Compound  Space group  Method  Remark  Result  measured
ZnLaPO  P4/nmm, no. 129  HSE06  -  calculated min. direct gap 1.41 eV; calculated E_g^SOC 1.37 eV  band gap 1.5 eV (approximate)
Ti4La2O11  P63, no. 173  HSE06  -  calculated min. direct gap 3.96 eV; calculated E_g^SOC 3.84 eV  -
TaLu3O7  C2221, no. 20  HSE06  -  calculated min. direct gap 5.20 eV  -
HfSi2O6  C2/c  HSE06  -  calculated min. direct gap 7.52 eV  -
Zr3SeS5  Pnma, no. 62  r²SCAN+rVV10  -  calculated min. direct gap 1.23 eV  -
Sb2SeS2  R-3m, no. 166  HSE06  -  calculated min. direct gap 0.88 eV  Sb2SeS2 (alloy, Pnma): band gap 1.42 eV (film, optical transmission)
AuS  P21/c  HSE06  -  calculated min. direct gap 1.59 eV  -
WAlO3  R3c, no. 161  r²SCAN+U  -  calculated min. direct gap 3.48 eV; calculated E_g^SOC 3.06 eV  -
Ge2ON2  Cmc21, no. 36  HSE06  -  calculated min. direct gap 4.56 eV  -
BSe  P63/mmc, no. 194  HSE06+D3  -  calculated min. direct gap 3.58 eV; calculated E_g^SOC 2.10 eV; calculated density 4.83 g/cm3; decomposition energy ΔE_d (compound minus competing phases) 26 meV/atom  -
Bi2AlCs3  P21/c, no. 14  r²SCAN+rVV10  -  calculated min. direct gap 0.84 eV  -
MnTe  P4/nmm, no. 129  HSE06  -  calculated min. direct gap 2.41 eV  MnTe (NiAs type, P63/mmc): smallest direct gap 1.3 eV (approximate)
Ca6GeO8  Fm-3m, no. 225  r²SCANh  -  calculated min. direct gap 4.15 eV; calculated E_g^SOC 4.09 eV; calculated density 3.55 g/cm3; decomposition energy ΔE_d (compound minus competing phases) 72 meV/atom  -
SnO2  P42/mmc, no. 131  HSE06  -  calculated min. direct gap 2.38 eV; calculated E_g^SOC 2.39 eV  SnO2 (P42/mnm): band gap 3.64 eV; SnO2 (phase not stated): band gap 3.5 eV (approximate value, undoped n-type)
Hf6CI12  R-3, no. 148  HSE06  -  calculated min. direct gap 0.81 eV  -
Er3Al5O12  Ia-3d  PBE0  4f levels left out  calculated min. direct gap 7.22 eV  -
Zn7Be2As6  P21, no. 4  HSE06  -  calculated min. direct gap 0.68 eV  -
CaPb2SnTe4  R-3m  HSE06  -  calculated min. direct gap 1.14 eV; calculated density 6.69 g/cm3; decomposition energy ΔE_d (compound minus competing phases) 18 meV/atom  -
Pt2Pd3K4Cs6C10  C2/m, no. 12  HSE06  -  calculated min. direct gap 2.24 eV; calculated E_g^SOC 2.06 eV  -
LaLuO3  Pnma  HSE06  -  calculated min. direct gap 6.37 eV  optical gap 5.6 eV (perovskite)
GaGeSe  R-3m, no. 166  HSE06  -  calculated min. direct gap 0.98 eV; calculated E_g^SOC 0.93 eV  -
Re2WZrN6  Amm2, no. 38  HSE06  -  calculated min. direct gap 0.44 eV  -
Cu2SiTe3  Pnnm, no. 58  HSE06  -  calculated min. direct gap 1.50 eV; calculated density 5.41 g/cm3; decomposition energy ΔE_d (compound minus competing phases) 39 meV/atom  Cu2SiTe3 (cubic or tetragonal): density 5.47 g/cm³ (300 K)
SnGe3Si4  I-42m  HSE06  -  calculated min. direct gap 1.06 eV; calculated density 4.10 g/cm3; decomposition energy ΔE_d (compound minus competing phases) 71 meV/atom  -